| compound | space group | case | measured | theory | remark | result |
|---|---|---|---|---|---|---|
| ZrNiCuAl | F$\bar{4}$3m | (001) in-plane biaxial strain of +1.5%, no out-of-plane cell relaxation | - | r²SCAN | - | computed band gap E$_g$ 0.00 eV |
| Ti$_2$InC | P6$_3$/mmc | (10$\bar{1}$0) biaxial strain, ε = +1.2% | - | LDA | - | mean density of states in a window of roughly ±0.2 eV centred on E$_F$ 0.322 states/eV per atom |
| V$_5$Pt | C2/m | at the lattice parameters of Ta$_5$Pt | - | r2SCAN+SOC | - | mean density of states in a window of roughly ±0.2 eV centred on E$_F$ 1.074 states/eV per atom |
| Sc3HfZr2Ni6 | C2/m | -1% biaxial strain in the (001) plane | - | r2SCAN+rVV10 | - | mean density of states in a window of roughly ±0.4 eV centred on E$_F$ 0.776 states/eV per atom; E$_{strained}$ − E$_{unstrained}$ 1.669 meV per atom; average of the two in-plane principal stresses (tension taken as positive) -1.681 GPa |
| Mg$_2$ZrN$_2$ | P$\bar{3}$m1 | uniaxial strain ε = -2% along [0001] | - | PBEsol | - | mean density of states in a window of roughly ±0.2 eV centred on E$_F$ 0.249 states/eV per atom; E$_{strained}$ − E$_{unstrained}$ 3.595 meV per atom; σ (uniaxial, tension positive) -4.312 GPa |
| ZrTiPt$_2$Si$_2$ | P$\bar{4}$m2 | (001) biaxial strain, ε = -4.5% | - | r²SCAN | - | strain component in the direction normal to (001) 5.506 % |
| BiGaO$_2$S | P4mm | - | - | BEEF-vdW | - | lowest zone-centre optic mode frequency (negative when imaginary) 97.84 1/cm |
| Cd$_2$ZnSeTeS | Cc | - | - | PET-MAD-S 1.6 (machine-learned potential) | - | V/N 27.3 Å3/atom |
| Ca2CdSe2F2 | P-4m2 | - | - | LDA | - | lowest zone-centre optic mode frequency (negative when imaginary) 61.60 1/cm |
| kesterite-type Ag2GeS4Zn | - | - | - | vdW-DF2 | - | V/N 24.7 Å3/atom |
| Fe$_9$SnSi$_2$ | Immm | - | - | r²SCAN | doubtful | E$_{form}$ -0.07 eV atom⁻¹ |
| KBaSrLa$_3$Ca$_6$ | I4mm | - | - | HISS | - | computed band gap E$_g$ 0.00 eV |
| TiV$_6$Ga | Amm2 | - | - | PET-OMat-S (machine-learned potential) | - | lowest zone-centre optic mode frequency (negative when imaginary) 106.1 1/cm |
| AlPO$_4$ (aluminum phosphate) | P2$_1$ | - | - | MACE-MPA-0 (machine-learned potential) | without LO-TO splitting | highest-frequency Γ mode without LO–TO splitting 1226 1/cm |
| W$_4$Si$_3$Ge | C2/m | - | - | HSE06 | doubtful: it includes the strain energy of another functional's geometry | E$_{form}$ 0.16 eV atom⁻¹ |
| K$_2$Rb$_2$SSe | P4mm | - | - | r²SCAN | - | E$_{form}$ -1.16 eV atom⁻¹ |
| Mg$_2$SnZn$_2$Te$_5$ | Imm2 | - | - | LDA | - | V/N 32.4 Å3/atom |
| CuAu-ordered CuAlSe2 | P-4m2 | +1.6% uniaxial strain along [110] | unstrained CuAlSe2 (I-42d): volume 21.54 Å³/atom (diffraction) | rVV10 | - | V/N 21.9 Å3/atom |
| C5As4 | R3c | - | - | r²SCAN | - | CBM effective mass 3.03 m_e |
| Ga$_2$SeTe$_2$ | Cc | (010) biaxial strain, ε = -1% | - | MACE-MPA-0 (machine-learned potential) | - | V/N 30.6 Å3/atom |
| RuAgO$_3$ | Pmmm | - | - | MACE-MPA-0 (machine-learned potential) | without LO-TO splitting | highest-frequency Γ mode without LO–TO splitting 682 1/cm |
| Fe$_2$Co$_3$Ge | P$\bar{3}$m1 | uniaxial strain ε = -3% along [0001] | - | r²SCAN | - | ⟨ε$_⊥$⟩ 0.621 % |
| TaAlB$_4$ | P6/mmm | - | - | PBEsol | - | mean density of states in a window of roughly ±0.2 eV centred on E$_F$ 0.132 states/eV per atom; Voigt–Reuss–Hill shear modulus 182.8 GPa; polycrystalline Young's modulus (Hill) 433.4 GPa; c$_{11}$ 656.7 GPa; c$_{12}$ 110.0 GPa; c$_{13}$ 39.63 GPa |
| Ti$_2$ZrRh | P4/mmm | - | - | r²SCAN | without LO-TO splitting | highest-frequency Γ mode without LO–TO splitting 257 1/cm |
| Ba2CaAl | P4mm | - | - | vdW-DF-C09 | - | V/N 38.2 Å3/atom |
| TaPt$_5$ | C2/m | (001) biaxial strain, ε = +1.5% | - | r²SCAN | without LO-TO splitting | highest-frequency Γ mode without LO–TO splitting 176 1/cm |
| Na$_4$AuI$_2$Cl | P2/m | - | - | r2SCAN+D4 | - | directional harmonic mean hole mass ⟨1/m$_h$*⟩⁻¹ 0.812 m_e; highest Gamma-point phonon wavenumber of the calculated cell 198.3 1/cm |
| MgCdZn$_2$Se$_4$ | P$\bar{4}$2m | - | - | mBEEF | - | computed band gap E$_g$ 2.05 eV |
| Fr$_2$NaGaF$_6$ | Fm$\bar{3}$m | - | - | PBEsol | - | polycrystalline Poisson's ratio ν (Hill average) 0.322; longitudinal sound speed in the polycrystalline material 3.110 km s⁻¹; S-wave velocity of the polycrystalline material 1.595 km s⁻¹; Debye temperature derived from elastic moduli 207.1 K |
| LaPtZn | P$\bar{6}$m2 | - | - | optB88-vdW | - | mean density of states in a window of roughly ±0.2 eV centred on E$_F$ 0.632 states/eV per atom; mean carrier speed at the Fermi energy 4.807 10⁵ m/s |
| MgCu$_2$SnSSe$_3$ | Cm | - | - | PET-OMat-S (machine-learned potential) | - | bulk modulus K 55 GPa |
| cinnabar-type HgSe | P3221 | +1.5% biaxial strain in the (11-20) plane | unstrained HgSe (F-43m): highest zone-centre phonon 132 cm⁻¹ (far-infrared reflectivity) | HSE06+D3(BJ) | without LO-TO splitting | highest-frequency Γ mode without LO–TO splitting 226 1/cm |